{"compound": "2H-WSSe", "system": "2D sheet, 1 monolayer", "method": "PBE", "directionally averaged hole effective mass (harmonic mean) [m_e]": 0.458}
{"compound": "cadmoselite (CdSe)", "system": "(10-10)-oriented surface, 11.4 Å thick layer", "method": "MS2", "remark": "doubtful: it includes the strain energy of another functional's geometry", "surface energy [J/m²]": 0.29}
{"compound": "β-Si3N4", "experiment": "Si3N4 (amorphous): band gap 5.0 eV (approximate value)", "method": "PBEsol", "calculated largest gap near E_F [eV]": 4.175, "calculated E_LUMO − E_HOMO [eV]": 4.175}
{"compound": "(100)-oriented orthorhombic Ti3VCN surface", "space_group": "Imm2", "system": "6.1 Å thick layer", "method": "optB88-vdW", "WF [eV]": 3.30}
{"compound": "(001)-oriented orthorhombic LaMnSi2 surface", "space_group": "Cmcm", "system": "8.0 Å thick layer", "method": "r²SCAN+rVV10", "remark": "doubtful", "WF [eV]": 3.70}
{"compound": "GeSe2", "system": "2D sheet", "method": "PBE", "lattice parameter a [Å]": 3.618, "thickness between the outermost atoms [Å]": 3.026}
{"compound": "(11-20)-oriented alpha-LiGaO2 surface", "system": "5.8 Å thick layer", "experiment": "bulk LiGaO2 (orthorhombic, Pna21): band gap 5.6 eV", "method": "HSE06@PBE", "calculated direct band gap [eV]": 4.177}
{"compound": "tetragonal KLaZrTiO6", "space_group": "I-4", "method": "PBEsol+U", "remark": "doubtful: it includes the strain energy of another functional's geometry", "mixing energy relative to KLaZr2O6 and KLaTi2O6 in the I-42m structure [meV atom⁻¹]": 5.284}
{"compound": "MgSb2O6", "space_group": "P42/mnm", "system": "(100) surface, 9.5 Å film", "method": "PBE0@PBE", "E_vac − E_CBM [eV]": 5.71}
{"compound": "HfTiO4", "space_group": "Pmc21", "experiment": "HfTiO4 (alloy, Pbcn): static permittivity 33 (293 K, dielectric measurement at 1 kHz)", "method": "PBEsol", "static dielectric constant κ": 14.8}
{"compound": "(0001)-oriented trigonal Rh3Si2 surface", "space_group": "P-3m1", "system": "10.1 Å thick layer", "method": "revPBE", "near-Fermi-level density of states (DOS, window half-width ≈ 0.2 eV) [states/eV per atom]": 0.536}
{"compound": "monoclinic Ni5Ag2", "space_group": "C2/m", "method": "PET-OMat-S (machine-learned potential)", "Voigt–Reuss–Hill shear modulus [GPa]": 42.92, "VRH Young's modulus [GPa]": 117.8}